Calculated properties

Calculations on LaLuSc2O6 (R3) with MACE-MPA-0 (machine-learned potential) (remark: without LO-TO splitting) yield a highest Γ-point phonon frequency of 581 1/cm. Calculations on CsCrP2Se7 (C2) with PBEsol yield a m_e* of 0.33 m_e. With PBE, we obtain for Cu2InAlO4 (P-3m1) a calculated smallest valence-to-conduction band gap at the same k-point of 1.218 eV. Calculations on cubic BaZrO3 (Pm-3m, no. 221) (+2.4% [001] uniaxial strain) with PBEsol yield a strain energy of 6.752 meV/atom and an applied uniaxial stress (σ > 0 for tension) of 6.118 GPa. With PBE, we obtain for L12 TaCo3 (Pm-3m) (at 1.5 GPa) a density of states N(E) averaged over approximately E_F ± 0.2 eV of 0.982 states/eV per atom and a mean magnitude of the group velocity on the Fermi surface of 2.469 10⁵ m/s. Calculations on monoclinic InGa5PAs5 (Cm, no. 8) (+3% biaxial strain in (010), no Poisson relaxation) with PBE+D3(BJ) yield a calculated energy gap of 0.00 eV. Calculations on cubic manganese gallium copper nitride (Mn6GaCuN2) (Fm-3m, no. 225) with LDA yield a density ρ of 8.213 g/cc, a ⟨d_NN⟩ of 1.990 Å, a lattice constant a of 7.350 Å and an average nearest-neighbor distance at the 12-coordinate Cu site of 2.599 Å. With LDA, we obtain for LaScO3 (P3m1) a m_e* of 0.94 m_e. Calculations on tetragonal HfSiO4 (P-4m2, no. 115) with PBE (remark: doubtful) yield a calculated energy gap of 2.09 eV. In experiments on HfSiO4 (amorphous), the band gap is 6.0 eV. With LDA, we obtain for zinc-blende GaP (-1% equibiaxial strain in (110)) a lowest zone-center optical phonon frequency (negative if imaginary) of 371.6 1/cm. With PBE, we obtain for monoclinic gallium aluminum arsenide (Ga4Al3As7) (Cm, no. 8) (ordering with Cm symmetry, 48% of pairs unlike) a volume per atom of 23.8 Å^3/atom. Calculations on cubic HfO2 (Fm-3m, no. 225) with PBE yield a longitudinal sound velocity v_l (polycrystalline) of 6.132 km/s, a v_t (polycrystal) of 3.248 km/s and an elastic-constant Debye temperature T_D of 487.9 K. In the lab, HfO2 (P21/c) shows a Debye temperature of 484 K (polycrystal, from elastic constants, from sonic-resonance elastic moduli).